Compound; Symmetry; System; Theory; Remark; Result; lab value
CaCdZnSe3; Imm2; -; DFT-PBEsol; -; hole conductivity effective mass (directional harmonic mean) 0.982 m_e; -
Ag3RuF7; Cm, #8; -; PBEsol+DMFT; -; "max. long-lived d moment (PM state) 0.930 μ_B; highest instantaneous on-site magnetic moment of the d electrons 1.296 μ_B; quasi-particle mass in units of the bare band mass 1.090"; -
RbSeO4F; P-1, #2; -; PBEsol+D3; -; me* 2.95 m_e; -
PtCu5Al4; P3m1, #156; -; SevenNet-l3i5 (machine-learned potential); -; "isotropic shear modulus μ (Hill approximation) 39.19 GPa; polycrystalline Young's modulus (Hill) 106.5 GPa; C11 196.7 GPa; C12 121.6 GPa; C13 88.64 GPa; C33 161.8 GPa"; -
TiSn3S7Se; R3m, #160; -; PBEsol+DMFT; -; "max. long-lived d moment (PM state) 0.000 μ_B; highest instantaneous on-site magnetic moment of the d electrons 1.391 μ_B"; -
TlInCdGeSe4; I222, #23; -; DFT-r2SCAN; -; calculated Eg (direct) 0.601 eV; -
Nb2GaCl6; C2/m, #12; -; N12; doubtful: it includes the strain energy of another functional's geometry; ΔEf -1.06 eV atom⁻¹; -
HRhS2; Pmn21, #31; under biaxial strain of -0.8% in the (010) plane; DFT (LDA); -; "strain energy Es 1.311 meV/atom; mean in-plane stress (negative in compression) -1.614 GPa"; -
Zr4Pt4SnGeSi2; Pm, #6; under uniaxial strain of +2.4% in the [001] direction; PET-OMAD-S (machine-learned potential); -; average volume per atom 19.6 Å3/atom; -
KNaAl2Ge2; P4mm, #99; at 2 gigapascals; DFT-PBEsol; -; "a-axis length 4.168 Å; cell length c 7.610 Å; theoretical density 3.282 g/cm^3; mean distance to the closest neighbouring atom 2.786 Å; smallest first-neighbour distance of aluminum 2.598 Å; first-shell Al bond distance (max.) 2.602 Å"; -
Sr3Y4O9; R3, #146; -; optB88-vdW; doubtful: it includes the strain energy of another functional's geometry; ΔEf -3.72 eV atom⁻¹; -
cubic antiperovskite Ca3SnO; -; at 1 gigapascals; DFT-HSE06; -; average volume per atom 22.2 Å3/atom; Ca3SnO (Pm-3m) at ambient pressure: volume = 22.59 Å³/atom (diffraction)